At the r2SCAN level, tetragonal YSc6Os3 (P4/mmm) shows a magnetic moment of 0.00 μB per atom.
According to HSE06, trigonal CaRuBeH6 (P3m1) has a theoretical least direct gap of 4.24 eV.
At the r2SCAN+rVV10 level, vacancy-ordered double perovskite cesium tellurium bromide shows a strongest infrared line of 190 cm⁻¹, a strength of the strongest infrared line of 889 km/mol per formula unit, a strength per volume of all the infrared lines of 3.11 km/mol per Å³, a share of the strongest infrared line in the strength of all of 89 % and a highest vibration at Γ, without the longitudinal shift of 190 cm⁻¹.
At the r2SCAN+rVV10 level, monoclinic lithium metavanadate (C2/m) shows a magnetic moment of 0.00 μB per atom.
At the HSE06 level, orthorhombic FeSnSe2 (Pmmn) shows a theoretical least direct gap of 0.63 eV.
At the r2SCAN level, cubic LiSc2Al (Fm-3m) shows a formation energy of -0.24 eV per atom.
At the r2SCAN+rVV10 level, orthorhombic Lu2Al (Pnma) (element: Al) shows a field gradient Vzz at Al of -0.99 10²¹ V/m², an asymmetry η of the gradient at Al of 0.53, a quadrupole coupling of ²⁷Al of 3.51 MHz and a frequency of ²⁷Al's highest NQR line of 1.00 MHz.
At the r2SCAN level, TaH3As2O9 (C2) shows a magnetic moment of 0.00 μB per atom.
At the r2SCAN level, tetragonal BaMnSbF (P4/nmm) shows an electron effective mass of 2.11 electron masses.
At the r2SCAN level, rhombohedral BiSn2Te2 (R3m) shows a density of 7.32 g/cm³, a cohesive energy of 2.73 eV/atom and a states at Fermi level of 0.514 per eV per atom.
At the r2SCAN+rVV10 level, CsPb2Cl4F (I4/mcm) shows a volume of 27.9 Å³ per atom.
According to r2SCAN, from the optical spectrum, hexagonal SrLuPd (P-62m) has a plasma energy of the free electrons of 2.32 eV.
According to HSE06, rhombohedral LiMgH3 (R3c) has a theoretical band gap of 5.14 eV.
At the r2SCAN, from the Fermi surface level, ScReC2 (R3m) shows a mean plasma frequency of 1.58 eV.
According to r2SCAN, Li2CaNiH4 (I-42m) has a density of 2.57 g/cm³, an energy above competing phases of 81 meV/atom and a cohesive energy of 2.81 eV/atom.
According to HSE06, orthorhombic RuAsP (Pmn21) has a theoretical least direct gap of 1.69 eV.
At the r2SCAN+rVV10 level, cubic NaLaRhH6 (F-43m) shows a magnetic moment of 0.00 μB per atom.
According to r2SCAN+rVV10, hexagonal K5CuSb2 (P63/mmc) has a formation energy of -0.47 eV per atom.
At the HSE06 level, monoclinic ZrTiS6 (Pm) shows a theoretical least direct gap of 1.50 eV.
At the the Bethe-Salpeter equation (on r2SCAN's bands) level, monoclinic vanadium antimonate (Cc) (gap: G0W0) shows a binding energy of the lowest singlet exciton by the Bethe-Salpeter equation of 0.327 eV, a separation of the first bright exciton from the lowest singlet of 0.000 meV, a separation of the lowest singlet from the first that isn't dark of 0.000 meV, a total oscillator strength of the first bright exciton of 0.23 per nm³, a best-polarised oscillator strength of the first bright exciton of 0.7 per nm³ and a height of the lowest singlet exciton above the lowest triplet of 100.8 meV.
At the isotropic Eliashberg theory in r2SCAN level, tetragonal LaRu2Al2B (P4/mmm) shows a superconducting temperature by isotropic Eliashberg theory in r2SCAN of 0.0 K.
According to r2SCAN+rVV10, orthorhombic K2VF7 (Pmmn) has a theoretical band gap of 2.71 eV.
At the r2SCAN level, tetragonal Li2CdGeO4 (I-42m) shows a density of 4.80 g/cm³, an energy above competing phases of 12 meV/atom and a cohesive energy of 4.36 eV/atom.
According to r2SCAN, zircon thorium germanate has a formation energy of -3.01 eV per atom.
According to r2SCAN, tetragonal LuCoC (P42/mmc) has a theoretical band gap of 0.00 eV.
According to r2SCAN, Rb3Ta3O6(BO3)2 (P-62m) has a magnetic moment of 0.00 μB per atom.
At the r2SCAN level, triclinic Sc8O11 (P-1) shows a static dielectric constant of 17.5.
At the anisotropic Eliashberg theory in r2SCAN level, tetragonal Li4RhH4 (I4/m) shows a superconducting temperature by anisotropic Eliashberg theory in r2SCAN of 0.1 K.
At the linear response in PBEsol level, trigonal RaAcPtAu3 (P3m1) shows an electron-phonon coupling λ of 0.42.
At the r2SCAN level, hexagonal CeRhSb (P63mc) shows a volume of 23.1 Å³ per atom. As measured, CeRhSb (Pnma) has a volume of 22.53 Å³/atom (293 K, diffraction).
According to r2SCAN, LiCuMg2N2 (R3m) has a formation energy of -0.43 eV per atom.
According to r2SCAN+rVV10, tetragonal sodium peroxide (P4/mbm) has a volume of 13.0 Å³ per atom. In the lab, Na2O2 (P-62m) shows a volume of 12.40 Å³/atom (diffraction).